DFT results

Q: What does MACE-MPA-0 (machine-learned potential) give for HfN2Zr (space group P4/mmm, no. 123)?
A: The volume is 11.9 A^3/atom.

Task: estimate the PET-OMAD-S (machine-learned potential) result for Ge2STe (space group Pm, no. 6).
Answer: volume 24.3 A^3/atom

Q: What does rev-vdW-DF2 give for TaTe8W3 (space group Imm2, no. 44)?
A: The volume is 25.7 A^3/atom.

Task: estimate the GGA-PBEsol result for Ga2Y (space group P6/mmm, no. 191).
Answer: volume 20.2 A^3/atom
In the lab, Ga2Y (P6/mmm) shows a volume of 21.05 Å³/atom (diffraction).

Q: What does GGA-PBE give for Cu2HfSe4Zn (space group I-42m, no. 121)?
A: The volume is 23.8 A^3/atom.

Q: What does MACE-MPA-0 (machine-learned potential) give for As2Ga2InSb (space group P3m1, no. 156) (uniaxial strain ∥ [1-100]: +2.4%)?
A: The volume is 28.2 A^3/atom.

Task: estimate the r²SCAN result for Ba2IrO6Ta (space group P4/mmm, no. 123).
Answer: volume 13.6 A^3/atom

Task: estimate the GGA-PBE result for B2 AlRu.
Answer: volume 13.6 A^3/atom
Measurements on it find a volume of 13.39 Å³/atom (diffraction).

Task: estimate the MEAM (force field) result for L12 MnNi3 (biaxially strained by -0.75% in the (001) plane).
Answer: volume 11.2 A^3/atom
As measured, unstrained MnNi3 (Pm-3m) has a volume of 11.60 Å³/atom (diffraction).

Q: What does GGA-PBE give for Ga3LuO6 (space group Cm, no. 8)?
A: The volume is 12.4 A^3/atom.

Q: What does GGA-PBE give for GeO6Si2 (space group C2, no. 5) (uniaxial strain ∥ [100]: +0.75%)?
A: The volume is 13.7 A^3/atom.

Task: estimate the PET-OMAD-S (machine-learned potential) result for BaO6SrZr2 (space group P4/mmm, no. 123) (biaxially strained by +1% in the (001) plane).
Answer: volume 14.6 A^3/atom

Q: What does PET-MAD-S 1.6 (machine-learned potential) give for C4ScTi3 (space group Cmmm, no. 65)?
A: The volume is 10.8 A^3/atom.

Task: estimate the GGA-PBEsol result for B1 HLi (biaxially strained by -3.6% in the (111) plane).
Answer: volume 7.4 A^3/atom
Measurements on unstrained HLi (Fm-3m) find a volume of 8.16 Å³/atom (diffraction).

Task: estimate the GGA-PBEsol result for Fe2NiPt (space group Pmmm, no. 47).
Answer: volume 12.1 A^3/atom

Task: estimate the PET-OMat-S (machine-learned potential) result for CuNiO6Ti2 (space group R3, no. 146).
Answer: volume 10.4 A^3/atom

Q: What does LDA give for tetragonal O3SrTi (space group I4/mcm, no. 140) (uniaxial strain ∥ [001]: +2%)?
A: The volume is 11.6 A^3/atom.
When unstrained O3SrTi (I4/mcm) is measured, the volume is 11.84 Å³/atom (diffraction).

Q: What does PBE+D3(BJ) give for S2Se2SnZr (space group P3m1, no. 156)?
A: The volume is 23.6 A^3/atom.

Task: estimate the PET-OMat-S (machine-learned potential) result for A15 AuTa3 (space group Pm-3n, no. 223).
Answer: volume 17.9 A^3/atom
In the lab, it shows a volume of 17.78 Å³/atom (diffraction).

Q: What does PBE+U give for K2CrMnF8 (space group P21/c)?
A: The volume is 15.0 A^3/atom.

Task: estimate the SevenNet-0 (machine-learned potential) result for C2GeO6 (space group C222, no. 21).
Answer: volume 10.7 A^3/atom

Q: What does PBE+D3(BJ) give for Mo4SSe7 (space group Cm, no. 8) (at p = 4 GPa)?
A: The volume is 18.3 A^3/atom.

Q: What does WC give for cubic AlAs (biaxially strained by +0.5% in the (001) plane)?
A: The volume is 23.1 A^3/atom.
As measured, unstrained AlAs (F-43m) has a volume of 22.67 Å³/atom (diffraction).

Q: What does r²SCAN give for AlN3ScY (space group P3m1, no. 156) (biaxially strained by +1.5% in the (0001) plane)?
A: The volume is 11.7 A^3/atom.